Calculated properties

LaMg2GaO5 (I4/mcm) by r2SCAN meta-GGA => mass density 5.38 g/cc, energy above the lowest-energy combination of other phases 183 meV per atom, cohesive energy (E_coh) 5.50 eV atom⁻¹
Cs₄SiTe₄ (P-43n) by diffusion Monte Carlo on cohesion (with LDA's fixed nodes, against r2SCAN) => diffusion Monte Carlo correction to the cohesive energy 0.11 eV atom⁻¹
PdCr2Se4 (C2/m) by r2SCAN+rVV10 => calculated bandgap energy 0.00 eV
strontium titanium niobium nitride SrTiNb₂N₅ (Cmcm) by r2SCAN meta-GGA => enthalpy of formation -1.35 eV atom⁻¹
bismuth iron palladium oxide Bi₂FePdO₆ (P-1) by r2SCAN+U+rVV10 => calculated bandgap energy 1.21 eV
iron molybdenum oxide FeMoO₄ (Cc) by r2SCAN+U => calculated bandgap energy 1.33 eV
CuSe2 (P1) by r2SCAN+rVV10 => first-step O₂ uptake by mass 21.7 %
δ-AlO(OH) (Pmn2₁), (010) surface by r2SCAN meta-GGA => γ_surf 0.64 J m-2 [expt.: AlO(OH) (boehmite, Cmcm): mean surface energy = 0.5 J/m² (surface enthalpy)]
Be₈BC₂N (P4/mmm) by r2SCAN meta-GGA => calculated bandgap energy 0.00 eV
Sr-Hg-In compound Sr₂HgIn (Fm-3m) by r2SCAN+rVV10 => mass density 6.40 g/cc, energy above the lowest-energy combination of other phases 10 meV per atom, cohesive energy (E_coh) 2.39 eV atom⁻¹, density of states at the Fermi level 0.71 per eV per atom
bismuth cobalt oxide Bi₂CoO₅ (P2₁/c) by r2SCAN+U+rVV10 => V/N 13.0 Å³ per atom
indium vanadium telluride In₂V₂Te₅ (R-3m) by r2SCAN+rVV10 => highest magnetic moment on any atom 2.62 Bohr magnetons, saturation magnetic polarisation J_s 0.00 T, E(lowest non-FM order) − E(FM) -53 meV per magnetic atom
Ag₆Au₂Te₃S (C2) by r2SCAN+rVV10 => magnetization M 0.00 μB per atom
V4O5 (I4/m) by r2SCAN meta-GGA => V/N 9.9 Å³ per atom
CuMgNi2O4 (I4/mcm) by HSE06 hybrid DFT => calculated bandgap energy 2.48 eV
Li₂Ca₂NdYF₁₂ (P1), (10-1) surface by r2SCAN meta-GGA => γ_surf 0.73 J m-2
CoCrZrO5 (P-1) by r2SCAN+U => highest magnetic moment on any atom 2.49 Bohr magnetons, saturation magnetic polarisation J_s 0.14 T, E(lowest non-FM order) − E(FM) -12 meV per magnetic atom
K3MoN3 (Cmcm), (100) surface by r2SCAN meta-GGA => γ_surf 0.72 J m-2
NaLiS (P4/nmm) by HSE06 hybrid DFT => calculated minimum direct energy gap 4.18 eV
strontium niobium arsenide Sr₃Nb₂As₄ (C2/m) by r2SCAN meta-GGA => mass density 5.28 g/cc, energy above the lowest-energy combination of other phases 219 meV per atom, cohesive energy (E_coh) 4.19 eV atom⁻¹, density of states at the Fermi level 0.11 per eV per atom
orthorhombic SnS (Pnma) by AFQMC on cohesion (with the RPA's size correction) => E_coh (AFQMC) 3.77 eV atom⁻¹, correlation fraction of the cohesive energy (E_coh^corr/E_coh) 54 % [expt.: cohesive energy = 682 kJ/mol, or 3.53 eV per atom (heats of formation)]
Cu3Co4O7 (R3m) by HSE06 hybrid DFT => calculated minimum direct energy gap 2.35 eV, mass density 6.34 g/cc, energy above the lowest-energy combination of other phases 55 meV per atom
LiGeSe (C2/c) by r2SCAN+rVV10 => V/N 21.7 Å³ per atom
KFeCrV₂O₈(OH) (P2₁/m) by r2SCAN meta-GGA => calculated minimum direct energy gap 1.52 eV
niobium manganese boride Nb₂MnB₄ (Immm), (017) surface by r2SCAN meta-GGA => vacuum work function 4.34 eV
Ca-Hf-Pd compound CaHf₅Pd (Pmma) by r2SCAN meta-GGA => magnetization M 0.00 μB per atom
zirconium nitride Zr₃N₄ (Cmcm) by the learned potential PET-MAD, at its own relaxed structure and not DFT's => equilibrium volume predicted by a machine-learned interatomic potential 12.21 Å³ per atom, formation energy from a machine learning potential at its own optimized geometries -1.806 eV atom⁻¹, formation energy with respect to competing phases, with relaxations and energies from the same ML interatomic potential 18 meV per atom [expt.: Zr3N4 (I-43d): volume = 10.94 Å³/atom (diffraction)]
Cs-Li-In-Sn compound Cs₄LiInSn₃ (P1) by QSGW => smallest direct gap from quasiparticle self-consistent GW 1.44 eV
tantalum copper carbide Ta₄CuC (Cm) by r2SCAN meta-GGA => enthalpy of formation -0.30 eV atom⁻¹
Ti₂CO₂ (Pnnm) by r2SCAN+rVV10 => enthalpy of formation -2.25 eV atom⁻¹
AgMnSbO₄F₂ (Immm) by r2SCAN+U+rVV10 => enthalpy of formation -1.50 eV atom⁻¹
Cu₃CdSbS₅ (P2₁) by r2SCAN+rVV10 => V/N 20.2 Å³ per atom